First-principles data

r2SCAN meta-GGA predicts that tetragonal BiScZr (I4/mmm) (-1.5% biaxial strain in the (110) plane) has a unit-cell edge length a of 4.233 Å, a lattice constant c of 15.96 Å, a density ρ of 8.017 g/cm³, a mean distance to the closest neighbouring atom of 2.965 Å, a min. Bi–1NN distance of 2.970 Å and a maximum first-shell bond length around bismuth of 3.121 Å.

HSE06 hybrid DFT predicts that wurtzite GaP (at 6 GPa) has a calculated bandgap energy of 2.2 eV. In the lab, GaP (P63mc) shows a band gap of 2.19 eV (nanostructure, film, 10 K, photoluminescence excitation).

r²SCAN+SOC gives orthorhombic Mo<sub>3</sub>S<sub>8</sub>V (Pmm2) a density of states N(E) averaged over approximately E<sub>F</sub> ± 0.4 eV of 0.276 states/eV per atom.

r²SCAN+rVV10 predicts that orthorhombic BaGe<sub>2</sub>Ni (Cmcm) (on the lattice of CaNiGe2) has a density of states N(E) averaged over approximately E<sub>F</sub> ± 0.2 eV of 0.524 states/eV per atom.

r²SCANh predicts that monoclinic Bi<sub>3</sub>GaS<sub>3</sub>Te<sub>3</sub> (Pm) (+2.4% biaxial strain in the (001) plane) has a calculated direct band gap of 1.226 eV and a median optical transition energy of 3.528 eV.

r2SCAN meta-GGA predicts that orthorhombic AsRhS (Pmn2<sub>1</sub>) has a unit-cell edge length a of 3.661 Å, a b lattice parameter of 4.741 Å, a lattice constant c of 5.815 Å, a density ρ of 6.906 g/cm³ and a mean distance to the closest neighbouring atom of 2.338 Å. As measured, AsRhS (pyrite type, Pa-3) has a density of 7.22 g/cm³ (298 K, X-ray density).

r2SCAN meta-GGA gives Zr2Hf2Ge3 (C2/m) (on the lattice of Zr2Ti2Ge3) a mean distance to the closest neighbouring atom of 2.585 Å and an average nearest-neighbor distance at the 4-coordinate Hf site of 2.601 Å.

r2SCAN meta-GGA predicts that monoclinic Ca<sub>2</sub>Nb<sub>2</sub>O<sub>7</sub> (C2/m) (+2% biaxial strain in the (001) plane, other dimensions held) has a mean distance to the closest neighbouring atom of 1.952 Å, a min. O–1NN distance of 1.839 Å and a maximum first-shell bond length around oxygen of 1.932 Å.

MACE-MPA-0 (machine-learned potential) predicts that ScSi (Pnma) has an incompressibility of 94 GPa.

GGA-PBEsol predicts that trigonal C<sub>2</sub>Cd<sub>2</sub>TaTi<sub>3</sub> (P3m1) has an enthalpy of formation of -0.6 eV atom⁻¹.

r2SCAN meta-GGA predicts that LiAlSe2 (I-42d) (-2.4% uniaxial strain along [100]) has a calculated bandgap energy of 3.6 eV. In the lab, unstrained LiAlSe2 (Pna21) shows a band gap of 3.6 eV (powder, optical band gap).

optB86b-vdW+U predicts that rhombohedral MnO<sub>3</sub>Ti (R3c) (-2.4% biaxial strain in the (0001) plane) has a largest single-site spin moment (m<sub>max</sub>) of 4.579 μB. In the lab, unstrained MnO3Ti (R3c) shows an ordered moment of 3.9 μB (for Mn, at 2 K, by neutron diffraction).